{"formula": "Al5PAs4", "sg": "Cm", "xc": "GFN1-xTB (tight binding)", "V/N [Å³/atom]": 21.6}
{"formula": "LiHS (lithium hydrogen sulfide)", "sg": "Pmc21, No. 26", "case": "[010] axis strained uniaxially by -1%", "xc": "GGA-PBEsol", "computed minimum direct band gap [eV]": 3.327}
{"formula": "ordered Ge0.5Si0.5O2", "sg": "P-421m, No. 113", "case": "[001] axis strained uniaxially by +0.5%", "xc": "GGA-PBEsol", "εs": 12.4}
{"formula": "NbZrSr2O6", "sg": "P4/mmm, No. 123", "case": "at p = 4 GPa", "xc": "GGA-PBEsol", "computed band gap [eV]": 0.00}
{"formula": "Sn2Si3Ge5", "sg": "Imm2", "xc": "GFN1-xTB (tight binding)", "remark": "without LO-TO splitting", "highest phonon wavenumber at q = 0 (without LO–TO splitting) [cm^-1]": 351}
{"formula": "MgZr", "sg": "Pm-3m, No. 221", "xc": "WC", "c13 [GPa]": 70.66, "c33 [GPa]": 89.92, "c44 [GPa]": 66.44, "VRH Poisson's ratio": 0.319}
{"formula": "Ta5W3", "sg": "P2/m, No. 10", "case": "with the lattice vectors of W3Mo5", "xc": "SCAN", "computed band gap [eV]": 0.00}
{"formula": "TiGe3O8", "sg": "C2/m", "case": "-1% biaxial strain in the (010) plane", "xc": "r²SCAN", "effective mass of electrons [m_0]": 1.41}
{"formula": "Cu3Ru", "sg": "P4/mmm, No. 123", "case": "under +4.5% shear between [110] and [001]", "xc": "PET-OMAD-S (machine-learned potential)", "strain energy Es [meV/atom]": 7.139, "shearing stress (τ) [GPa]": 4.260}
{"formula": "Zn3Cd2S4Se", "sg": "R3m, No. 160", "xc": "PET-OMat-S (machine-learned potential)", "V/N [Å³/atom]": 23.1}
{"formula": "rutile titania", "case": "[001] axis strained uniaxially by -0.75%", "xc": "GGA-PBEsol", "V/N [Å³/atom]": 10.3, "experimental value": "unstrained TiO2 (P42/mnm): volume = 10.41 Å³/atom (diffraction)"}
{"formula": "Cs6OCl4", "sg": "R-3c, No. 167", "case": "[11-20] axis strained uniaxially by +0.8%", "xc": "PBE0@PBE", "computed band gap [eV]": 4.45}
{"formula": "AlGa2BP4", "sg": "Cm, No. 8", "xc": "LAK", "mh* (harmonic average over directions) [m_0]": 0.291}
{"formula": "CsOs2O6", "sg": "Fd-3m", "case": "-3% biaxial strain in the (001) plane", "xc": "r²SCAN", "DOS near EF (about ±0.4 eV) [states/eV per atom]": 0.579, "strain energy Es [meV/atom]": 24.01, "mean in-plane normal stress in the tension-positive convention [GPa]": -8.734}
{"formula": "Pb2SnTiO6", "sg": "P4/mmm", "xc": "GGA-PBE", "computed minimum direct band gap [eV]": 1.864}
{"formula": "PtTi3Si4", "sg": "Pm, No. 6", "case": "[001] axis strained uniaxially by -1.5%", "xc": "GGA-PBE", "DOS near EF (about ±0.2 eV) [states/eV per atom]": 0.628}
{"formula": "PbZnTi4C2", "sg": "P-6m2, No. 187", "xc": "GGA-PBEsol", "DOS near EF (about ±0.2 eV) [states/eV per atom]": 0.483}
{"formula": "GeTe (germanium monotelluride)", "sg": "P63mc, No. 186", "xc": "rev-vdW-DF2", "computed band gap [eV]": 0.34, "experimental value": "GeTe (amorphous): optical gap = 0.5 eV (300 K, photon energy where absorption coefficient is 100 cm-1, optical absorption)"}
{"formula": "Tl2CO3 (thallium(I) carbonate)", "sg": "C2/m, No. 12", "case": "(010) biaxial strain, ε = +1.5%", "xc": "GGA-PBEsol", "mh* (harmonic average over directions) [m_0]": 2.112, "strain energy Es [meV/atom]": 0.662, "mean in-plane normal stress in the tension-positive convention [GPa]": 0.638}
{"formula": "SnO2 (stannic oxide)", "sg": "P3221, No. 154", "xc": "PBE0", "computed band gap [eV]": 4.14, "experimental value": "SnO2 (P42/mnm): band gap = 3.47 eV (298 K)"}
{"formula": "hcp lanthanum", "sg": "P63/mmc, No. 194", "case": "(0001) biaxial strain, ε = +0.8%", "xc": "GGA-PBEsol", "DOS near EF (about ±0.2 eV) [states/eV per atom]": 1.838, "mean Fermi speed [10⁵ m/s]": 3.718, "strain energy Es [meV/atom]": 0.536, "mean in-plane normal stress in the tension-positive convention [GPa]": 0.345}
{"formula": "SnPbSc2O6", "sg": "Pmm2, No. 25", "xc": "PBE0", "computed band gap [eV]": 2.68}
{"formula": "BiAgO2", "sg": "P63/mmc, No. 194", "xc": "GGA-PBE", "computed minimum direct band gap [eV]": 1.665}
{"formula": "ordered TiS0.5Se1.5", "sg": "P3m1, No. 156", "xc": "DFT-LDA", "V/N [Å³/atom]": 19.2}
{"formula": "AlNiTlF6", "sg": "P-31c, No. 163", "xc": "PBE+U", "V/N [Å³/atom]": 13.0}
{"formula": "NbTa2CN2", "sg": "Cm, No. 8", "xc": "GGA-PBE", "formation energy from the elements [eV per atom]": -0.89}
{"formula": "YGa2N3", "sg": "C2/c", "case": "on the lattice of YSc2N3", "xc": "GGA-PBEsol", "remark": "doubtful", "mh* (harmonic average over directions) [m_0]": 0.754}
{"formula": "Al9NbTaTi", "sg": "Fmm2, No. 42", "xc": "GGA-PBE", "unit-cell parameter a [Å]": 5.445, "cell length b [Å]": 8.617, "cell length c [Å]": 16.33, "volumetric mass density [g/cm^3]": 4.895, "avg. NN distance rNN [Å]": 2.712}
{"formula": "AlBiPAs", "sg": "Cc, No. 9", "xc": "PET-OMat-S (machine-learned potential)", "min. optical phonon freq. at Γ (imag. as negative) [cm^-1]": 53.96}
{"formula": "InScYN3", "sg": "C2/m, No. 12", "case": "C2/m atomic arrangement with 71% mixed pairs", "xc": "GGA-PBEsol", "formation energy from the elements [eV per atom]": -1.22}
{"formula": "ZrTiO4", "sg": "I-4m2", "case": "+2% biaxial strain in the (001) plane, other dimensions held", "xc": "GW (G₀W₀@PBE)", "computed band gap [eV]": 3.55, "experimental value": "unstrained ZrTiO4 (alloy, Pbcn): band gap = 3.65 eV (diffuse reflectance at room temperature)"}
{"formula": "ZrSiC2", "sg": "P63mc, No. 186", "xc": "PET-OMat-S (machine-learned potential)", "c44 [GPa]": 25.82, "VRH Poisson's ratio": 0.344, "polycrystalline longitudinal sound velocity [km s⁻¹]": 7.134, "transverse wave speed cT in a polycrystalline solid [km s⁻¹]": 3.475, "Debye temperature from elastic constants [K]": 487.4}